Calculated properties

We ran DFT (PBEsol) on BaMoP2O8 (space group C2/m) (+1% uniaxial strain along [001]) and found that its maximum first-shell Ba–neighbour separation r_max is 3.147 Å and its mean transverse strain ε_trans is -0.252 %.
We ran RPBE on V2CN (space group R-3m) and found that its mean atomic volume is 9.1 Å3/atom.
When NbAg (space group Cmmm) (on the lattice of MoAg) is calculated with DFT (PBEsol), the average nearest-neighbour interatomic distance is 2.631 Å and the ⟨dNN⟩ (Nb site, 14-fold coordination) is 2.928 Å.
When TiZr2NbSi4 (space group Pmm2) is calculated with DFT (PBEsol), the mean atomic volume is 16.5 Å3/atom.
We ran RPBE on ordered Sn0.25Ge0.75O2 (space group C2/m) (+0.5% uniaxial strain along [001]) and found that its directional harmonic mean hole mass ⟨1/mh*⟩⁻¹ is 1.375 m₀.
We ran DFT (PBE) on KNaH4N2 (space group Pm) and found that its effective mass of electrons is 0.45 m₀.
When YLaAl2O6 (space group P21/c) (on the lattice of YLuAl2O6) is calculated with DFT (r2SCAN), the directional harmonic mean hole mass ⟨1/mh*⟩⁻¹ is 1.519 m₀.
When ordered Ge0.75Si0.25 (space group P3m1) (-0.75% biaxial strain in the (0001) plane) is calculated with DFT (PBEsol), the out-of-plane strain normal to (0001) is 0.274 %.
We ran PBE+D3(BJ) on CuAlO2 (space group P4/mmm) and found that its mean atomic volume is 10.5 Å3/atom. Experiment gives CuAlO2 (R-3m) a volume of 10.04 Å³/atom (diffraction).
We ran MACE-MPA-0 (machine-learned potential) on LaRh3Ga2 (space group P6/mmm) (-2% biaxial strain in the (0001) plane) and found that its mean atomic volume is 17.5 Å3/atom.
When TaMoS4 (space group P-6m2) is calculated with PBE+D3(BJ), the mean atomic volume is 18.0 Å3/atom.
We ran DFT (LDA) on SrCu2O3 (space group Cmmm) (at 3 GPa) (remark: without LO-TO splitting) and found that its highest phonon wavenumber at q = 0 (without LO–TO splitting) is 637 1/cm.
When a 2D form of AlGaCuS4 is calculated with WC, the calculated electronic band gap is 0.00 eV.
We ran SevenNet-0 (machine-learned potential) on LaYO3 (space group P3m1) (+1.2% uniaxial strain along [1-100]) and found that its mean atomic volume is 15.3 Å3/atom.
When Sc2PbSnO6 (space group Pmn21) is calculated with DFT (PBE), the mean atomic volume is 12.9 Å3/atom.
We ran rVV10 on ordered In0.25Ga0.75Te (space group P3m1) (+0.75% uniaxial strain along [1-100]) and found that its total energy per atom referenced to zero strain is 0.290 meV per atom and its applied uniaxial stress (σ > 0 for tension) is 0.382 GPa.